Computed values

formula, space group, system, functional, result, measured
γ-HMnO2, -, -, DFT (r2SCAN), lattice constant a 5.286 Å; lattice constant b 5.271 Å; lattice constant c 5.327 Å, "a = 5.3, b = 5.278, c = 5.307 Å (on the paper's own axes)"
InGaAl2O6, Cm, "Cd substituting for Al (6-fold site), 1 in 6", DFT (PBEsol), lattice constant a 12.65 Å; lattice constant b 3.132 Å; lattice constant c 5.864 Å; mean distance from the doped site to its 6 nearest neighbours 2.270 Å; change in volume per atom 4.702 %, -